* hexagonal NiSb (10-10) surface, d_slab = 13.7 Å: LDA E_vac − EF 4.68 eV
* fluorite-type CoSi2 [Fm-3m], (110) surface, 3.8 Å film: r²SCAN E_vac − EF 4.84 eV [measured: CoSi2 (Fm-3m): work function = 4.62 eV (polycrystal)]
* NbWTe₄, substitutional antimony on the tellurium site (next to 1 Nb and 2 W) in a sheet, +3% in-plane biaxial strain, 1 in 24 substituted: r²SCAN E_vac − EF 4.93 eV
* VSnS₄ [P2/m, No. 10], ultrathin sheet, 3 monolayers: LDA E_vac − EF 6.17 eV
* AuCuSn₂ (11-20) surface [P-3m1, No. 164], d_slab = 6.5 Å: PBE E_vac − EF 4.32 eV
* TiVO4 [I-4m2], (100) surface, 5.6 Å film: PBE E_vac − EF 4.71 eV
* Mo (110) surface, d_slab = 13.4 Å: PBE+rVV10L E_vac − EF 4.65 eV [measured: work function = 4.95 eV ((110) face)]
* CuNi₂I₆ [C2/m, No. 12], ultrathin sheet, 2 monolayers: WC (remark: not the ground state) E_vac − EF 5.26 eV